Computed values

Calculations on Ti$_2$HfCN$_2$ (P3m1) with GGA-PBEsol yield an average volume per atom of 10 A^3/atom.
With GGA-PBEsol, we obtain for ordered Mg$_{0.25}$Cd$_{0.25}$Zn$_{0.5}$S (Pm) an average volume per atom of 21 A^3/atom.
With MACE-MPA-0+D3(BJ) (machine-learned potential), we obtain for BaFCl (P4/nmm) ((001) biaxial strain, ε = +2.25%) an average volume per atom of 24 A^3/atom. In the lab, unstrained BaFCl (P4/nmm) shows a volume of 23.56 Å³/atom (diffraction).
Calculations on rhombohedral perovskite LaAlO$_3$ (uniaxially strained by +1.5% along [11$\bar{2}$0]) with MACE-MPA-0 (machine-learned potential) yield a lowest optical phonon frequency at Γ (imaginary shown as negative) of 37.05 cm-1.
With bond-order (force field), we obtain for zinc-blende CdSe (F$\bar{4}$3m) an average volume per atom of 28 A^3/atom. Experimentally, CdSe (P63mc) has a volume of 28.05 Å³/atom (diffraction).
Calculations on 4H-SiC (P63mc) with GW (G0W0 from PBEsol) yield a theoretical energy band gap of 3.1 eV. In experiments on it, the band gap is 3.2 eV (4H, scanning tunnelling spectroscopy).
Calculations on ordered WSe$_{1.5}$Te$_{0.5}$ (Imm2) with GGA-PBE yield a theoretical minimum vertical band gap of 0.992 eV.
With GGA-PBEsol, we obtain for YScTa2O8 (P2) an average volume per atom of 12 A^3/atom.
Calculations on Cu$_6$InSn (P4/mmm) ((001) biaxial strain, ε = -1%) with GGA-PBE yield an average volume per atom of 14 A^3/atom.
With r2SCAN+D3(BJ)-ATM, we obtain for ordered W$_{0.5}$Mo$_{0.5}$Se$_2$ (Pmmn) (uniaxially strained by -4.5% along [001]) (remark: without LO-TO splitting) a top zone-centre optical mode of 349 cm-1.
With GGA-PBE, we obtain for AuCr$_2$RuO$_4$ (C2/m) (remark: not the ground state) an average distance from the Ru site to its 2 nearest neighbors of 2.036 Å.
With GGA-PBEsol, we obtain for BaPbZr$_2$O$_6$ (Pmm2) ((001) biaxial strain, ε = -3%) (remark: without LO-TO splitting) a top zone-centre optical mode of 772 cm-1.
Calculations on Cd$_2$ZnS$_2$Se (P3m1) with GW (G0W0 from PBE) yield a theoretical energy band gap of 1.2 eV.
With GGA-PBEsol, we obtain for a sheet of WMoS4 (+3% uniaxial strain in its plane, at right angles to a shortest lattice vector) a theoretical energy band gap of 1.6 eV.
With r²SCAN, we obtain for BaMoS$_4$ (I4$_1$/a) (uniaxially strained by -3% along [001]) (remark: doubtful: the result may have an error that comes from the set-up or the analysis) an average electron effective mass of 1.06 mₑ.
Calculations on ordered Sc$_{0.25}$Ga$_{0.25}$Al$_{0.5}$N (Pm) ((001) biaxial strain, ε = -1.6%) with mBJ yield a theoretical minimum vertical band gap of 4.496 eV.
With GGA-PBE, we obtain for Li$_6$CoO$_4$ (P4$_2$/nmc) a m$_h$* (harmonic average over directions) of 4.358 mₑ and a largest atomic spin magnetic moment of 2.443 Bohr magnetons.
With GGA-PBE, we obtain for Y4Mn3Ga16 (P4/mmm) an a-axis length of 6.074 Å and a cell length c of 11.36 Å.
Calculations on ordered AlTe$_{0.5}$Se$_{0.25}$S$_{0.25}$ (P3m1) ((0001) biaxial strain, ε = -0.8%) with PBE0@PBE yield a theoretical minimum vertical band gap of 2.683 eV.
With r²SCAN, we obtain for ordered CaHf$_{0.5}$Zr$_{0.5}$O$_3$ (Fm$\bar{3}$m) (fixed Pb$_2$HfZrO$_6$ cell) a theoretical minimum vertical band gap of 4.003 eV.
With LAK, we obtain for SrCaTa2O6 (P4/mmm) (remark: doubtful: it includes the strain energy of another functional's geometry) an E$_f$ of -3.1 eV atom⁻¹.
With r2SCAN+rVV10, we obtain for a sheet of GeBiSbTe4 (+2% biaxial strain in its plane) (remark: doubtful) a VBM depth below vacuum of 5.0 eV.
With HSE, we obtain for Cd4SeTe3 (Pm) (remark: doubtful: it includes the strain energy of another functional's geometry) an energy measured from that of the Cm ordering with an unlike-pair fraction of 42% of -1.784 meV per atom.
With PET-OMAD-S (machine-learned potential), we obtain for Cu2ZnSnS4 (I-42m) (+2.25% shear strain between [110] and [001]) an E$_{strained}$ − E$_{unstrained}$ of 1.269 meV per atom and a shear stress σ$_s$ of 0.913 GPa.
With r2SCAN+rVV10, we obtain for rock-salt HfN (Fm$\bar{3}$m) (remark: doubtful: it includes the strain energy of another functional's geometry) an E$_f$ of -2.1 eV atom⁻¹. As measured, it has a formation enthalpy of -88.24 kcal/mol (cubic).
With GGA-PBE, we obtain for BN (F-43m) (-1% biaxial strain in the (001) plane) a ρ of 3.518 g cm⁻³, a ⟨d$_{NN}$⟩ of 1.561 Å, a shortest N nearest-neighbour distance of 1.561 Å, a maximum first-shell N–neighbour separation r$_{max}$ of 1.561 Å and a strain perpendicular to the (001) plane of 0.428 %. When unstrained BN (zincblende, F-43m) is measured, the density is 3.4 g/cm³ (technical-grade ceramic, approximate guide value).
Calculations on ordered AlP$_{0.75}$As$_{0.25}$ (P$\bar{4}$m2) ((001) biaxial strain, ε = +1.5%) with PET-OMat-S+D3(BJ) (machine-learned potential) yield an E$_{strained}$ − E$_{unstrained}$ of 3.441 meV per atom and a mean in-plane stress σ$_∥$ (positive = tensile) of 1.745 GPa.
Calculations on ScTaO4 (I-4m2) (+1.5% uniaxial strain along [100]) with r²SCAN yield a cell length c of 10.19 Å, a ρ of 6.024 g cm⁻³, a ⟨d$_{NN}$⟩ of 1.994 Å, a shortest Ta nearest-neighbour distance of 1.962 Å, a maximum first-shell Ta–neighbour separation r$_{max}$ of 2.019 Å and a mean transverse strain ε$_{trans}$ of -0.468 %.
With r²SCAN, we obtain for InBiGaAlSb$_4$ (Aem2) a maximum first-shell Ga–neighbour separation r$_{max}$ of 2.704 Å.
With PET-OMat-S (machine-learned potential), we obtain for SrNb2C2 (P2/m) an average volume per atom of 18 A^3/atom.
Calculations on ordered PbS$_{0.5}$Se$_{0.5}$ (P3m1) with GGA-PBEsol yield a theoretical minimum vertical band gap of 1.060 eV. When PbS0.5Se0.5 (alloy, Fm-3m) is measured, the band gap is 0.33 eV (300 K).
Calculations on CrMnTe$_2$ (Pmma) (from an orthorhombic Pmc2_1 starting model) with LDA yield a DOS near E$_F$ (about ±0.2 eV) of 0.824 states/eV per atom, a spin polarization P close to the Fermi level of -14.76 %, a largest atomic spin magnetic moment of 3.501 Bohr magnetons and a ΔE relative to Pmma of 0.000 meV per atom.